cobalt distannide (CoSn2) (I4/mcm) by PBEsol => volume per atom 17.7 Å^3/atom [lab value: volume = 18.42 Å³/atom (diffraction)]
platinum ditelluride (PtTe2) (P63/mmc) by LDA => average DOS within approximately ±0.2 eV of the Fermi level 0.451 states/eV per atom
C16H6S6 (C2/c) by optB88-vdW => CBM effective mass 3.11 m_e
ZrCuAl (Imma) by HISS => total magnetic moment per atom 0.42 Bohr magnetons per atom